DFT results

| crystal | symmetry | method | remark | result | measured |
|---|---|---|---|---|---|
| Ta5Cr4Rh | P4/mmm | r2SCAN | - | average Bader volume of Ta 15.7 Å³; average Bader volume of Cr 13.2 Å³; average Bader volume of Rh 18.3 Å³ | - |
| Rb$_2$TlVOF$_5$ | I4mm, #107 | r2SCAN+U | - | m(V) 0.75 Bohr magnetons; m(O) -0.10 Bohr magnetons | - |
| CuFe2(AsO4)2(OH)2 | P-1 | r2SCAN+U | - | highest spin moment in any atom-centred sphere 3.96 Bohr magnetons | - |
| potassium niobium tungsten oxide (KNbWO$_6$) | Ima2, #46 | r2SCAN | - | a-axis hole effective mass 1.8 m₀; b-axis hole effective mass 6.4 m₀; hole eff. mass (c direction) 14 m₀ | - |
| EuTi(PO$_4$)$_2$ | C2, #5 | HSE06 | - | calculated E$_{gap}$ 0.17 eV | - |
| C$_9$H$_{10}$N$_3$O$_9$Sm | P-1, #2 | r2SCAN+rVV10 shifted to the HSE06 gap | 4f levels left out | E$_{onset}$ (direct absorption, α = 1/μm) 4.31 eV; calculated absorption threshold measured from the band-gap energy 0.03 eV; E$_{onset}$ (direct absorption, α = 10/μm) 4.34 eV; direct optical absorption coefficient α at λ = 589 nm 0.00 per μm; limiting efficiency of a 0.5-micrometre-thick solar cell based on the direct absorption spectrum 0.0 % | - |
| CsCaCrCl6 | P312 | r2SCAN+U+rVV10 shifted to the HSE06 gap | - | E$_{onset}$ (direct absorption, α = 1/μm) 4.34 eV; calculated absorption threshold measured from the band-gap energy 0.05 eV; E$_{onset}$ (direct absorption, α = 10/μm) 5.03 eV; direct optical absorption coefficient α at λ = 589 nm 0.00 per μm; limiting efficiency of a 0.5-micrometre-thick solar cell based on the direct absorption spectrum 0.0 % | - |
| Sc$_5$TiIn$_6$ intermetallic | Immm, #71 | r2SCAN | - | highest spin moment in any atom-centred sphere 1.41 Bohr magnetons | - |
| Sr$_3$AsN | C2/m, #12 | r2SCAN+rVV10 shifted to the HSE06 gap | - | refractive index n at 39° from [100] (λ = 589 nm) 3.03; n$_b$(589 nm) 3.21; refractive index n for 589 nm light polarised at 31° to the c axis 3.57 | - |
| Y$_3$Ru$_2$Zn$_4$ intermetallic | C2/m, #12 | r2SCAN | - | per-atom electron population of the occupied Y(4d) states 2.3; centroid of the occupied Y 4d PDOS (E$_F$ = 0) -2.16 eV; per-atom electron population of the occupied Ru(4d) states 7.8; centroid of the occupied Ru 4d PDOS (E$_F$ = 0) -1.73 eV; per-atom electron population of the occupied Zn(3d) states 9.9; centroid of the occupied Zn 3d PDOS (E$_F$ = 0) -7.31 eV | - |
| Hf$_2$Rh$_2$Cu$_2$InAl | P-4m2, #115 | r2SCAN | - | average Bader volume of Hf 13.2 Å³; average Bader volume of Rh 22.0 Å³; average Bader volume of Cu 15.0 Å³; average Bader volume of In 17.4 Å³; average Bader volume of Al 8.6 Å³ | - |
| Ni$_5$Pt$_7$ intermetallic | C2/m, #12 | r2SCAN | - | modulus of the Pt atomic spin moment with SO coupling 0.30 Bohr magnetons; net spin magnetic moment including spin–orbit interaction 6.60 μB per formula unit | - |
| Ta$_2$Fe$_3$Sn intermetallic | P6$_3$/mmc, #194 | r2SCAN | - | imaginary part of the interband dielectric function at 0.5 eV 72; imaginary part of the interband dielectric function at 0.75 eV 60; imaginary part of the interband dielectric function at 1 eV 48; imaginary part of the interband dielectric function at 1.25 eV 34; imaginary part of the interband dielectric function at 1.5 eV 29; imaginary part of the interband dielectric function at 2 eV 21 | - |
| potassium cobalt zinc hydride (KCoZnH$_6$) | P312, #149 | r2SCAN | - | per-atom electron population of the occupied K(3p) states 6.0; centre of gravity of the occupied K 3p states with respect to the top of the valence band -13.46 eV; per-atom electron population of the occupied Co(3d) states 8.0; centre of gravity of the occupied Co 3d states with respect to the top of the valence band -0.90 eV; per-atom electron population of the occupied Zn(3d) states 10; centre of gravity of the occupied Zn 3d states with respect to the top of the valence band -6.08 eV | - |
| CaSO$_4$·2H$_2$O gypsum | - | GW (G₀W₀@r2SCAN) | - | calculated E$_{gap}$ 9.66 eV | - |
| HfS2 | R-3m | GW (G₀W₀@r2SCAN) | - | calculated E$_{gap}$ 2.11 eV | HfS2 (P-3m1): band gap 1.96 eV |
| Hf$_2$Fe$_3$Ir intermetallic | R-3m, #166 | r2SCAN | - | Re(ε) at 633 nm -1.5; optical dielectric constant (imaginary part, 633 nm) 32 | - |
| Li$_2$B$_{10}$H$_{10}$ | P6$_4$22, #181 | r2SCAN | - | V/N 9.5 Å^3/atom | volume 9.55 Å³/atom (7 K, diffraction) |
| Cd4SF6 | P42/nmc | r2SCAN | - | r²SCAN bandgap excluding SOC 2.45 eV | - |
| rhodium tin antimonide (Rh$_4$SnSb) | Cmcm, #63 | r2SCAN | - | average Bader volume of Rh 16.1 Å³; average Bader volume of Sn 14.7 Å³; average Bader volume of Sb 16.4 Å³ | - |
| potassium sodium europium chloride (K$_2$NaEuCl$_6$) | R-3m, #166 | r2SCAN+rVV10 | - | minimum Eu–Cl interatomic distance 2.65 Å; minimum Na–Cl interatomic distance 2.66 Å; minimum K–Cl interatomic distance 3.39 Å | - |
| sodium manganese plutonium sulfide (Na$_4$MnPu$_3$S$_8$) | R-3m, #166 | r2SCAN | - | minimum Mn–S interatomic distance 2.68 Å; minimum Pu–S interatomic distance 2.76 Å; minimum Na–S interatomic distance 2.89 Å | - |
| lanthanum indium aluminum selenide (LaIn$_2$AlSe$_6$) | C2/c, #15 | r2SCAN + spin-orbit coupling | - | hole-band spin splitting 0.00 meV; k-linear spin-splitting coefficient of the valence band 0.00 eV Å; SOC-induced conduction-band spin splitting 0.00 meV; spin-splitting parameter α of the conduction band 0.00 eV Å | - |
| rubidium chromium oxide (RbCr$_4$O$_8$) | I4/m, #87 | r2SCAN+U | - | imaginary part of the interband dielectric function at 0.5 eV 10; imaginary part of the interband dielectric function at 0.75 eV 9.7; imaginary part of the interband dielectric function at 1 eV 13; imaginary part of the interband dielectric function at 1.25 eV 8.4; imaginary part of the interband dielectric function at 1.5 eV 5.7; imaginary part of the interband dielectric function at 2 eV 0.96 | - |